First-principles data

Crystal, Symmetry, Functional, Result, expt.
neptunium(IV) selenite (Np(SeO3)2), P21/c, HSE06, computed min. direct gap 3.51 eV, -
BaBiBS4, P21/m, HSE06, computed min. direct gap 2.64 eV; computed band gap including spin-orbit coupling 2.12 eV; computed smallest same-k valence-to-conduction gap with SOC 2.20 eV, BaBiBS4 (C2/m): band gap = 2.34 eV (experimental value quoted from Geng et al.)
Cs2Pd3S4, Fmmm, HSE06, computed min. direct gap 2.49 eV; computed band gap including spin-orbit coupling 2.34 eV, -
TlGeVCl6, P312, r²SCAN+U+rVV10, computed min. direct gap 0.75 eV; computed band gap including spin-orbit coupling 0.70 eV, -
Ba4SbAsO, Cmcm, HSE06, computed min. direct gap 1.20 eV; computed band gap including spin-orbit coupling 1.05 eV; computed smallest same-k valence-to-conduction gap with SOC 1.05 eV, -
Li2CuHgF6, P21/c, r²SCAN+U, computed min. direct gap 2.78 eV; computed band gap including spin-orbit coupling 2.74 eV, -
Sr4MoO6, C2/c, HSE06, computed min. direct gap 1.83 eV, -
CsRbSe3, Cmc21, HSE06, computed min. direct gap 1.79 eV; computed band gap including spin-orbit coupling 1.69 eV, -
K2Bi2Al2O7, P-3m1, HSE06, computed min. direct gap 4.70 eV; computed band gap including spin-orbit coupling 4.49 eV; computed smallest same-k valence-to-conduction gap with SOC 4.64 eV, -
Cs2K4Zn2O5, C2/m, HSE06, computed min. direct gap 3.17 eV; computed band gap including spin-orbit coupling 3.14 eV, -
PuSe2I2, P-1, HSE06, computed min. direct gap 0.87 eV, -
ScTaNbO6, P42nm, HSE06, computed min. direct gap 1.66 eV, -